DFT results

According to SevenNet-0 (machine-learned potential), MoFeCo₂P₂ (P6̄2m) has a volume of 11.6 Å^3/atom.
At the DFT (PBE) level, ZrTi₃Si₄ (Pm) (+2.4% equibiaxial strain in (100)) shows a mean density of states in a window of roughly ±0.2 eV centred on EF of 0.322 states/eV per atom, an elastic strain energy of 16.06 meV per atom and a direction-averaged in-plane stress σip (positive for tension) of 6.532 GPa.
At the DFT (PBE) level, Ba₂BiSbS₆ (C2/m) (uniaxially strained by +1.5% along [100]) shows a cell parameter a of 12.68 Å, a lattice parameter b of 7.200 Å, a lattice constant c of 7.456 Å, a volumetric mass density of 4.765 g/cm^3, a mean nearest-neighbour distance of 2.690 Å and a minimum first-shell coordination distance d_min of Bi of 2.767 Å.
At the vdW-DF-cx level, Zn₂SSe (Pmn2₁) shows a theoretical direct gap Eg,dir of 1.634 eV.
According to PET-OMat-S (machine-learned potential), a two-dimensional (2D) nanosheet of YCl (in-plane strain: -1.2%, biaxial) has an elastic strain energy of 2.055 meV per atom and a mean in-plane 2D stress (positive = tensile) of -0.923 N/m.
Measurements on MoSSe (P3m1) find an optical gap of 1.78 eV (film, 1 layer, 0 K, photoluminescence of the neutral exciton). At the HSE06@PBE level, MoSSe (P6̄m2) (shear strain of +6.75% between the [112̄0] and [11̄00] directions) shows a theoretical band-gap energy of 1.24 eV.
Experiment gives LiCl (Fm-3m) a volume of 17.00 Å³/atom (diffraction). According to DFT (r2SCAN), B1 LiCl has a volume of 16.6 Å^3/atom.
At the DFT (PBEsol) level, Zr₃Si₅C₄Ge₄ (P3m1) (P = 5 GPa) shows a volume of 16.4 Å^3/atom.
As measured, Mn5O8 (C2/m) has an ordered moment of 3.8 μB (for Mn, 9 K, neutron powder diffraction). At the DFT (PBE) level, Mn5O8 (C2/m) shows a maximum atom-resolved spin moment of 4.318 μ_B.
At the DFT (PBE) level, SnGeSi₂O₈ (C2) (+3% (001) biaxial strain, out-of-plane dimension fixed) shows a mean nearest-neighbour distance of 1.674 Å, a minimum first-shell coordination distance d_min of O of 1.635 Å and a longest O bond length in the first coordination shell of 1.758 Å.
According to DFT (PBE), SnSi₃ (P3m1) has an elastic stiffness constant C44 of 36.28 GPa, a Poisson's ratio νH in the Hill approximation of 0.234, an empirically estimated Vickers hardness of 6.649 GPa, a polycrystalline longitudinal sound velocity of 5.998 km/s, a transverse acoustic velocity vT in polycrystalline form of 3.536 km/s and a θD from the mean sound velocity of 404.9 K.
At the DFT (PBEsol) level, TaSi2C3 (P3m1) (+0.5% biaxial strain in the (0001) plane) shows an out-of-plane strain normal to (0001) of -0.232 %.
According to rSCAN, Te (Pm3̄m) (-3% axial strain along [110] at fixed cross-section) has a mean density of states in a window of roughly ±0.2 eV centred on EF of 0.536 states/eV per atom, a mean Fermi speed of 15.89 10⁵ m/s and a uniaxial normal stress (compression negative) of -2.221 GPa.
According to EAM (force field), PtCu₂Al (Cmmm) (remark: doubtful: it relaxed to a cell whose proportions differ from the given one's by over 8%; without LO-TO splitting) has an ω_max(Γ) of 313 cm^-1.
According to DFT (PBEsol), W₂NbCrN₄ (P3m1) has a volume of 9.7 Å^3/atom.
At the PBE0@PBE level, CsPbFBr₂ (P4/mmm) (-2.25% axial strain along [110] at fixed cross-section) shows a theoretical band-gap energy of 2.87 eV.
At the DFT (r2SCAN) level, BaYO₃ (Imma) shows a mean density of states in a window of roughly ±0.2 eV centred on EF of 1.360 states/eV per atom.
According to SevenNet-l3i5 (machine-learned potential), ScLuBiAlO6 (R3) has an elastic stiffness constant C44 of 64.18 GPa, a Poisson's ratio νH in the Hill approximation of 0.303, a polycrystalline longitudinal sound velocity of 5.581 km/s, a transverse acoustic velocity vT in polycrystalline form of 2.965 km/s and a θD from the mean sound velocity of 426.3 K.
At the DFT (PBEsol) level, Si₂GeC (Cm) shows a cell parameter a of 12.60 Å, a lattice parameter b of 3.450 Å, a lattice constant c of 6.121 Å, a volumetric mass density of 3.885 g/cm^3, a mean nearest-neighbour distance of 2.039 Å and an interaxial angle β in the conventional cell of 115.2 degrees.
At the DFT (PBEsol) level, ZrCoBi (F4̄3m) shows a formation energy from the elements of -0.50 eV per atom.
At the DFT (PBE) level, TiTaC₂ (R3̄m) shows a cell parameter a of 3.125 Å, a lattice constant c of 30.48 Å, a volumetric mass density of 9.770 g/cm^3 and a mean nearest-neighbour distance of 2.200 Å.
According to SevenNet-0+D3(BJ) (machine-learned potential), TaNbO₅ (Pm) (+2.4% equibiaxial strain in (010)) has a volume of 14.6 Å^3/atom.
According to GFN1-xTB (tight binding), Sn₂Si₅Ge₇ (Imm2) (Imm2 atomic arrangement with 43% mixed pairs) has a configurational energy relative to the ordered Imm2 structure containing 29% unlike pairs of -11.98 meV per atom.
According to PBE+U, KV2MoO8 (C2/m) has a maximum atom-resolved spin moment of 0.880 μ_B.
According to DFT (PBEsol), Ca₂FeCoO₆ (Fm3̄m) has a formation energy from the elements of -1.95 eV per atom.
According to PET-OMat-S (machine-learned potential), Mo₂Pt₄NiSi₅ (Pm) has a formation energy from the elements of -0.47 eV per atom.
At the vdW-DF-cx level, La₂ScNb (Pmm2) (remark: doubtful) shows a mean Fermi speed of 2.384 10⁵ m/s.
At the DFT (PBE) level, a two-dimensional (2D) nanosheet of MnFeTe₂ (uniaxially strained in-plane by +2%, normal to a shortest lattice vector, remaining dimensions unchanged) shows a workfunction of 4.35 eV.
When Si0.5Ge0.5 (alloy, amorphous) is measured, the optical gap is 1.43 eV (film, hydrogenated a-Si,Ge:H, about 50 at.% Ge, magnetron sputtered, Tauc plot). According to hybrid DFT (HSE06), SiGe (R3̄m) (+1.5% (0001) biaxial strain, out-of-plane dimension fixed) has a theoretical band-gap energy of 0.99 eV.
At the DFT (PBE) level, PbGeC2 (P-4m2) (+1% uniaxial strain along [110]) shows a frequency of the lowest Γ-point optical mode (negative values denote imaginary frequencies) of 127.1 cm^-1.
At the WC level, a sheet of MoTiSe3Te (on the lattice of ZrTiSe3Te) (remark: doubtful) shows a workfunction of 5.05 eV.
At the GLLB-SC level, GaAlN₂ (Cm) shows an electron effective mass of 0.25 m₀.